- MgHg4Se3Te2 [R3m]: PET-OMat-S (machine-learned potential) frequency of the lowest Γ-point optical mode (negative values denote imaginary frequencies) 15.49 cm^-1
- zinc-blende GaN [F-43m], at 1.5 GPa: Stillinger-Weber (force field) (remark: without LO-TO splitting) top zone-centre optical mode 872 cm^-1; vs lab value: GaN (F-43m) at ambient pressure: highest zone-centre phonon = 552 cm⁻¹
- TiSSe, sheet: WC (remark: doubtful) vacuum work function 5.5 eV
- Ba₂AlTaO₆ [P4/mmm], under biaxial strain of +2% in the (100) plane: DFT (PBEsol) volume per atom 13 Å³/atom